{"compound": "tetragonal ordered PbHf0.5Ti0.5O3", "space_group": "P4mm, no. 99", "method": "GGA-PBEsol", "lattice constant a [Å]": 5.630, "lattice constant c [Å]": 4.188, "density [g/cm³]": 9.216, "mean distance to the nearest neighbour [Å]": 2.044, "mean distance from Hf to its 6 nearest neighbours [Å]": 2.075}
{"compound": "SnGeSi2O8", "space_group": "P-1", "method": "GGA-PBEsol", "energy of formation [eV/atom]": -2.23}
{"compound": "orthorhombic SrIn2Al2", "space_group": "Imm2, no. 44", "system": "(100) surface, 7.1 Å slab", "method": "r2SCAN+rVV10", "work function [eV]": 4.02}
{"compound": "monoclinic HfGeSi2O8", "space_group": "C2, no. 5", "method": "GGA-PBE", "lattice constant a [Å]": 7.603, "lattice constant b [Å]": 7.578, "lattice constant c [Å]": 7.537, "density [g/cm³]": 3.329, "mean distance to the nearest neighbour [Å]": 1.669, "mean distance from Hf to its 4 nearest neighbours [Å]": 1.944}
{"compound": "orthorhombic Bi2Se3", "space_group": "Pnma, no. 62", "method": "HSE", "calculated band gap [eV]": 1.40, "observed": "Bi2Se3 (tetradymite, R-3m): band gap 0.27 eV (298 K)"}
{"compound": "rhombohedral ordered In0.4Ga0.6P0.2As0.8", "space_group": "R3m, no. 160", "method": "r2SCAN+D3(BJ)", "hole mass (harmonic mean over directions) [m_e]": 0.104}
{"compound": "HfGeTe4", "space_group": "Cmc21", "system": "neutral Te vacancy (site 2 of 4), 36-atom cell", "method": "PBE+D3(BJ)", "mean outward shift of the defect site's first shell of neighbours [Å]": -0.565, "largest shift of a host atom [Å]": 1.997}
{"compound": "rhombohedral CuZn", "space_group": "R-3m, no. 166", "system": "(10-10) surface, 5.3 Å slab", "method": "MACE-MPA-0 (machine-learned potential)", "surface energy [J/m2]": 1.01}
{"compound": "monoclinic FeCo3", "space_group": "C2/c, no. 15", "method": "GGA-PBEsol", "shortest distance between two atoms [Å]": 2.433}
{"compound": "α-LiGaO2", "system": "(11-20) surface, 7.3 Å slab", "method": "GGA-PBEsol", "ionization energy [eV]": 5.84}
{"compound": "BiSb5Te6", "space_group": "P3m1", "system": "Ge substituting for Sb (site 5 of 5), 6.67% Ge", "method": "r2SCAN+rVV10", "remark": "doubtful: the moment doesn't fit the electron count, so bands are partly filled on this k-mesh", "calculated gap between filled and empty levels [eV]": 0.000}
{"compound": "NaCl-type InTe", "system": "(110) surface, 17.4 Å slab", "method": "revPBE+D3(BJ)", "work function [eV]": 4.14}
{"compound": "Sb2SeTe2", "space_group": "R3m", "system": "sheet, 2 layers", "method": "HSE03", "calculated band gap [eV]": 0.48, "observed": "bulk Sb2SeTe2 (alloy, R-3m): band gap 0.24 eV (300 K, infrared transmission)"}
{"compound": "tetragonal Fe2As", "system": "(100) surface, 5.5 Å slab", "method": "GGA-PBE", "net moment [μB/atom]": 1.62}
{"compound": "Si2CGe", "space_group": "R3m", "system": "neutral C-on-Ge antisite, 28-atom cell, from the pure elements", "method": "SevenNet-0 (machine-learned potential)", "defect formation energy [eV]": -1.47}
{"compound": "2H-GaSb", "system": "(11-20) surface, 12.8 Å slab", "method": "PBE0+D3(BJ)-ATM", "ionization energy [eV]": 5.24, "observed": "GaSb (F-43m): ionisation energy 4.8 eV (photoemission threshold)"}
{"compound": "monoclinic Ge2COS", "space_group": "Cc, no. 9", "method": "LAK", "hole mass (harmonic mean over directions) [m_e]": 1.755}
{"compound": "tetragonal ordered InP0.6As0.4", "space_group": "I-4m2, no. 119", "method": "GGA-PBEsol", "elastic constant C33 [GPa]": 87.69, "elastic constant C44 [GPa]": 39.26, "Poisson's ratio (Hill average)": 0.293, "Vickers hardness (empirical estimate) [GPa]": 4.502, "longitudinal speed of sound in a polycrystal [km/s]": 4.458, "transverse speed of sound in a polycrystal [km/s]": 2.413}
{"compound": "monoclinic Cd2SbPS6", "space_group": "Cm, no. 8", "method": "PBE+D3(BJ)", "mean electron mass [m_e]": 0.25}
{"compound": "L10 NiFe", "space_group": "P4/mmm", "system": "(110) surface, 7.0 Å film", "method": "GGA-PBEsol", "mean distance to the nearest neighbour [Å]": 2.429, "distance between the film's outermost nuclei [Å]": 5.206, "shortest distance between two atoms [Å]": 2.420}
{"compound": "Y3Sc2InN6", "space_group": "Cm", "method": "GGA-PBEsol", "hole mass (harmonic mean over directions) [m_e]": 0.391}
{"compound": "cubic IrTe2", "space_group": "Pa-3, no. 205", "system": "(001) surface, 9.8 Å slab", "method": "GGA-PBE", "surface energy [J/m2]": 0.40}
{"compound": "monoclinic ordered Sb2Se1.5Te1.5", "space_group": "Cm, no. 8", "system": "freestanding sheet, 2-layer slab", "method": "r2SCAN+D3(BJ)", "remark": "doubtful", "electron affinity [eV]": 4.28}
{"compound": "2H β-GaSe", "system": "Cl replacing Se, 1-in-16 doping, with +2.4% equibiaxial strain parallel to (0001)", "method": "PBEsol+D3(BJ)", "remark": "doubtful: it includes the strain energy of another functional's geometry", "substitution energy [eV]": 0.37}
{"compound": "AlB2-type ScB2", "system": "(10-11) surface, 10.7 Å slab", "method": "GGA-PBEsol", "surface energy [J/m2]": 2.63}
{"compound": "hexagonal Ge2Sb2Te5", "space_group": "P-3m1, no. 164", "method": "rev-vdW-DF2", "lattice constant a [Å]": 4.276, "lattice constant c [Å]": 17.14, "observed": "a = 4.226, c = 17.281 Å (trigonal, single crystal)"}
{"compound": "BaSrTi2O6", "space_group": "Fm-3m", "method": "GGA-PBEsol", "density [g/cm³]": 5.646, "mean distance to the nearest neighbour [Å]": 2.135, "lattice constant a [Å]": 7.885, "mean distance from Ti to its 6 nearest neighbours [Å]": 1.971}
{"compound": "sellaite (MgF2)", "system": "neutral missing Mg atom, 24-site supercell", "method": "PBEsol+D3(BJ)", "remark": "doubtful", "calculated widest gap near the Fermi level [eV]": 7.212, "observed": "undoped MgF2 (P42/mnm): band gap 12.0 eV"}
{"compound": "AlBAs2", "space_group": "R3m", "system": "(11-20) surface, 9.3 Å film", "method": "SevenNet-l3i5 (machine-learned potential)", "surface energy [J/m2]": 0.39}
{"compound": "monoclinic ordered AlP0.2As0.6Sb0.2", "space_group": "Cm, no. 8", "system": "(010) surface, 6.1 Å slab", "method": "LDA", "remark": "doubtful: it includes the strain energy of another functional's geometry", "surface energy [J/m2]": 0.94}
{"compound": "rhombohedral Ni4AuCuSn2", "space_group": "R-3m, no. 166", "system": "neutral Ni on the Sn site, 32-atom cell, chemical potentials of the pure elements", "method": "LDA", "remark": "doubtful: it includes the strain energy of another functional's geometry", "defect formation energy [eV]": 1.74}
{"compound": "monoclinic PdNb2S6", "space_group": "C2/m, no. 12", "system": "freestanding sheet, 2-layer slab", "method": "LDA", "work function [eV]": 5.71}